Calculated properties

When Sn2Ge2STe3 (Cm) is calculated with GGA-PBEsol, the mean atomic volume is 26.6 A^3/atom.
We ran PET-MAD-S 1.6 (machine-learned potential) on the neutral V_Pt defect (site 2 of 4) in Pt4 S2 Se3 Te3 (No. 6) (24-atom cell, from the pure elements) (remark: doubtful: it relaxed to a cell whose proportions differ from the given one's by over 8%) and found that its formation enthalpy is 3.04 eV.
We ran r2SCAN+D3(BJ) on the Au_Ta defect (site 1 of 2) in 4Hb-TaS2 (1 in 12) and found that its electronic DOS in a window of about ±0.4 eV centered on the Fermi energy is 0.501 states/eV per atom.
We ran r2SCAN meta-GGA on a (001)-oriented surface of In2Al intermetallic (No. 15) (13.3 Å film) and found that its surface energy γ is 0.51 J m⁻².
We ran GGA-PBEsol on a (001)-oriented surface of CoCu3Sn6 intermetallic (No. 14) (18.2 Å film) and found that its surface energy γ is 0.88 J m⁻².
We ran rSCAN on vanadium gallium silicide (V4GaSi) (No. 123) and found that its computed E_g is 0.00 eV.
We ran r2SCAN meta-GGA on the (110) surface of Sr2ZnPAs (Cmc21) (8.2 Å film) and found that its surface energy γ is 0.89 J m⁻².
When the In_Ge defect (site 3 of 3) in Cu3 Ge5 K2 O14 (No. 2) (1 in 5) is calculated with MS0 (remark: doubtful: it includes the strain energy of another functional's geometry), the substitutional energy is 2.32 eV.
We ran rev-vdW-DF2 on S4 Se2 Sn1 W2 (No. 8) and found that its ΔH_f is -0.50 eV atom⁻¹.
We ran r2SCAN+SOC on As1 In4 P2 Sb1(11-20) surface (No. 156) (4.3 Å film) (remark: doubtful: it includes the strain energy of another functional's geometry) and found that its surface energy γ is 0.42 J m⁻².
When Ga substituting for In in BaAu2InBi (I-4m2) (1 in 5) is calculated with PET-MAD-S 1.6 (machine-learned potential), the substitutional energy is 0.31 eV.
When a (001)-oriented surface of scandium iron phosphide (ScFe4P2) (No. 136) (8.8 Å film) is calculated with HSE06 hybrid DFT (remark: doubtful), the vacuum work function is 4.09 eV.
We ran GGA-PBEsol on the Ru_Nb defect in double perovskite Sr2AlNbO6 (1 in 4) and found that its substitutional energy is 6.82 eV.
When WRhNi2 intermetallic (No. 123) is calculated with r2SCAN meta-GGA, the computed E_g is 0.00 eV.
When the neutral Vac_V defect in Nb7V intermetallic (No. 139) (32-atom cell) is calculated with HSEsol, the electronic DOS in a window of about ±0.4 eV centered on the Fermi energy is 1.167 states/eV per atom.
When a (001)-oriented surface of potassium bromide (KBr3) (No. 2) (14.0 Å film) is calculated with WC, the electron affinity χ is 4.17 eV.
When titanium tantalum germanide (Ti2TaGe6) (No. 21) is calculated with r2SCAN meta-GGA, the a-axis lattice constant is 4.928 Å, the lattice parameter b is 8.521 Å and the unit-cell parameter c is 6.780 Å.
We ran HSE06 hybrid DFT on a (110)-oriented surface of NbMnCoGa intermetallic (No. 216) (4.2 Å film) (remark: doubtful) and found that its electron affinity χ is 4.20 eV.
We ran HISS+SOC on Br5 P1(001) surface (No. 57) (8.4 Å film) and found that its computed E_g is 2.88 eV.
We ran HSE03 on a (010) film of SrAg2In5 (about 12 Å thick (on the ordered crystal's own axes), with Tl for the outermost In) and found that its vacuum work function is 3.81 eV.
When Ge substituting for P in LiPVO4F (P-1) (1 in 4) is calculated with HISS (remark: doubtful), the computed largest energy gap near the Fermi level is 3.351 eV.
We ran SevenNet-0 (machine-learned potential) on the neutral V_N defect (next to 4 Ga) in gallium aluminum nitride (Ga5AlN6) (No. 21) (24-atom cell, from the pure elements) and found that its formation enthalpy is 4.17 eV.
In experiments on GaS (3-layer polytype, R-3m), the band gap is 2.55 eV (film, room-temperature photoluminescence). We ran HSE06+D3(BJ) on the Co_Ga defect in gallium sulfide (GaS) (No. 166) (1 in 14) (remark: doubtful) and found that its computed largest energy gap near the Fermi level is 0.833 eV.
We ran r2SCAN meta-GGA on PtAuAl2 (P21/c) and found that its ΔH_f is -0.74 eV atom⁻¹.
We ran GGA-PBEsol on cadmium bismuth antimonide (CdBiSb) (No. 156) and found that its electronic DOS in a window of about ±0.2 eV centered on the Fermi energy is 0.451 states/eV per atom, its shear modulus (VRH average) is 18.15 GPa, its Young's modulus (Voigt–Reuss–Hill average) is 48.20 GPa, its elastic constant C11 is 73.75 GPa, its elastic constant C12 is 26.71 GPa and its elastic constant C13 is 40.44 GPa.
We ran vdW-DF-cx on Ca2Pd2Cu intermetallic (No. 43) and found that its electronic DOS in a window of about ±0.2 eV centered on the Fermi energy is 0.373 states/eV per atom.
When a (001)-cut slab of ScZr8 intermetallic (about 9 Å thick, with Hf for the outermost Sc) is calculated with GGA-PBEsol, the electronic DOS in a window of about ±0.2 eV centered on the Fermi energy is 2.011 states/eV per atom.
We ran rev-vdW-DF2 on FePtNi4 intermetallic (No. 10) and found that its electronic DOS in a window of about ±0.4 eV centered on the Fermi energy is 1.135 states/eV per atom, its spin polarisation near the Fermi level is -56.47 % and its maximum local spin moment is 2.908 μB.
When a (100) film of KMnF3 (about 9 Å thick, with Br for the outermost F) is calculated with HSE06 hybrid DFT, the magnetization M is 1.00 μB per atom.
When Cs2TeCl4Br2 (I4/mmm) is calculated with r2SCAN+SOC, the computed E_g is 2.51 eV.
We ran r2SCAN meta-GGA on ScAuGa intermetallic (No. 189) and found that its a-axis lattice constant is 7.315 Å and its unit-cell parameter c is 3.534 Å.
We ran optB86b-vdW on Ta3Ru (Pm-3n) and found that its electronic DOS in a window of about ±0.4 eV centered on the Fermi energy is 0.640 states/eV per atom.